First-principles data

| compound | symmetry | system | theory | remark | result | expt. |
|---|---|---|---|---|---|---|
| orthorhombic Al2In3As4Sb | #44 | - | PBEsol+D3 | - | calculated smallest direct gap 0.232 eV | - |
| orthorhombic BiCuSF2(110) surface | #63 | 11.0 Å thick film | HSE06 hybrid DFT | - | calculated bandgap 3.44 eV | - |
| monoclinic cadmium manganese bromide (CdMn2Br6) | #12 | - | N12 | - | effective mass of electrons 1.88 mₑ | - |
| triclinic MnFe2Co2 intermetallic | #2 | - | DFT (PBEsol) | - | crystal density 8.631 g/cm^3; average distance from each atom to its closest neighbor 2.408 Å; lattice parameter a 4.637 Å; unit-cell edge length b 4.655 Å; unit cell dimension c 6.106 Å; average distance between Fe and its 8 nearest neighbours 2.421 Å | - |
| trigonal ScSiTe3 | #162 | two-dimensional crystal, 1-layer | DFT-LDA | - | EA 4.99 eV | - |
| orthorhombic ordered Zr1.5Ti1.5Au | #25 | neutral zirconium-site vacancy (VZr) (site 2 of 2), 32-atom supercell, elemental reference states | r2SCAN meta-GGA | - | formation enthalpy 1.85 eV | - |
| hexagonal yttrium germanide (Y5Ge3) | #193 | gold substituting for germanium (AuGe), substituted fraction x = 1/12 | r2SCAN meta-GGA | - | lattice parameter a 8.497 Å; unit cell dimension c 6.476 Å; average distance from the dopant site to its 11 nearest neighbors 3.235 Å; volumetric strain based on volume per atom 0.623 % | - |
| monoclinic ZrSi2O6 | #15 | - | MACE-MPA-0 (machine-learned potential) | - | incompressibility 89 GPa | - |
| monoclinic Ni3Cu intermetallic | #12 | - | DFT (PBEsol) | - | D(E) averaged from about 0.4 eV below to about 0.4 eV above E_F 1.345 states/eV per atom; DOS spin polarization near E_F -53.12 %; maximum atom-resolved spin moment 0.539 Bohr magnetons | - |
| pyrophyllite dehydroxylate (Al2Si4O11) | - | two-dimensional crystal, 1-layer | rVV10 | - | ionization potential (IP) 7.07 eV | - |
| monoclinic tin oxide (Sn5O6) | #14 | nitrogen substituting for oxygen (NO) (site 2 of 3), substituted fraction x = 1/24 | rVV10 | - | ΔE_sub 4.58 eV | - |
| tetragonal Ta2Nb2Mn intermetallic | #139 | titanium substituting for tantalum (TiTa), substituted fraction x = 1/10 | mBEEF | - | D(E) averaged from about 0.4 eV below to about 0.4 eV above E_F 0.880 states/eV per atom | - |
| hexagonal AuNb4SiC2 | #187 | nitrogen substituting for carbon (NC), substituted fraction x = 1/8 | PET-OMAD-S (machine-learned potential) | - | ΔE_sub -1.01 eV | - |
| tetragonal BaMgAg intermetallic | #129 | (100) surface, 11.7 Å thick film | DFT (PBEsol) | - | work function φ 2.86 eV | - |
| tetragonal Mg2WPd9 intermetallic | #123 | neutral magnesium-site vacancy (VMg), 48-atom supercell, elemental reference states | HSE06 hybrid DFT | doubtful: it includes the strain energy of another functional's geometry | formation enthalpy 3.72 eV | - |
| trigonal cobalt nitride (Co2N) | #162 | - | r2SCAN meta-GGA | - | volume 8.8 Å³ per atom | Co2N (Pnnm): volume 9.52 Å³/atom (diffraction) |
| dreyerite (VBiO4) | - | - | HSE06 hybrid DFT | - | calculated bandgap 3.87 eV | - |
| monoclinic Co2Pt2Ni7 intermetallic | #12 | - | PET-OMat-S (machine-learned potential) | - | incompressibility 204 GPa | - |
| hexagonal Y3Pd3Ag2 intermetallic | #193 | neutral silver-site vacancy (VAg), 32-atom supercell, elemental reference states | HSE06 hybrid DFT | doubtful: it includes the strain energy of another functional's geometry | formation enthalpy 1.14 eV | - |
| tetragonal MgRh2Pt intermetallic | #123 | ruthenium substituting for rhodium (RuRh), substituted fraction x = 1/16 | DFT (PBEsol) | - | D(E) averaged from about 0.4 eV below to about 0.4 eV above E_F 0.898 states/eV per atom | - |
| monoclinic Zn4Ir4Y3LaCa4 | #5 | - | r2SCAN+SOC | - | D(E) averaged from about 0.4 eV below to about 0.4 eV above E_F 0.606 states/eV per atom | - |
| rhombohedral sodium lanthanum thallium iodide (NaLaTl2I6) | #146 | - | HSE06 hybrid DFT | - | E_f -1.35 eV atom⁻¹ | - |
| trigonal titanium vanadium molybdenum nitride (TiVMo2N4) | #156 | (11-20) surface, 4.2 Å thick film | r2SCAN+SOC | - | calculated bandgap 0.00 eV | - |
| tetragonal Rh3CoAl4 intermetallic | #123 | zinc substituting for aluminum (ZnAl) (8-fold site), substituted fraction x = 1/16 | DFT (PBEsol) | doubtful | M_tot per cell 0.933 Bohr magnetons; maximum atom-resolved spin moment 0.287 Bohr magnetons | - |
| ScAu2Zn | Fm-3m | (110) surface, 9.2 Å film | optPBE-vdW | doubtful | D(E) averaged from about 0.2 eV below to about 0.2 eV above E_F 0.594 states/eV per atom | - |
| triclinic Fe6PdPt3Ni4 intermetallic | #1 | - | HSE03 | doubtful: it includes the strain energy of another functional's geometry | mixing energy relative to Fe3Pt2Ni2 and Fe3Pd2Ni2 in the C2/m structure -6.948 meV atom⁻¹ | - |
| NaO | Immm | (010) surface, 14.5 Å film | r2SCAN meta-GGA | - | EA 1.99 eV | - |
| B19 TiPt | Pmma | Zr substituting for Ti, 6.25% Zr | DFT (PBEsol) | - | D(E) averaged from about 0.4 eV below to about 0.4 eV above E_F 0.981 states/eV per atom | - |
| tetragonal Ir3Cu intermetallic | #123 | - | DFT (PBEsol) | - | D(E) averaged from about 0.4 eV below to about 0.4 eV above E_F 0.802 states/eV per atom; shear modulus (VRH average) 168.2 GPa; Young's modulus (Voigt–Reuss–Hill average) 427.2 GPa; single-crystal elastic constant C11 602.6 GPa; single-crystal elastic constant C12 150.5 GPa; single-crystal elastic constant C13 229.8 GPa | - |
| triclinic Zn2CuP2O8 | #2 | mercury substituting for zinc (HgZn), substituted fraction x = 1/4 | DD-r2SCANH | - | calculated energy gap between occupied and unoccupied states 5.288 eV; M_tot per cell 2 Bohr magnetons; maximum atom-resolved spin moment 0.816 Bohr magnetons | - |
| Y3AsS2 | Immm | (100) surface, 3.9 Å film | DFT (PBEsol) | - | D(E) averaged from about 0.2 eV below to about 0.2 eV above E_F 0.720 states/eV per atom | - |
| tetragonal FePtPdNi intermetallic | #119 | - | EAM (force field) | - | single-crystal elastic constant C44 93.02 GPa; ν_VRH 0.382; longitudinal sound speed in the polycrystalline material 4.420 km s⁻¹; transverse wave speed c_T in a polycrystalline solid 1.931 km s⁻¹; Debye temperature (elastic) 277.2 K | - |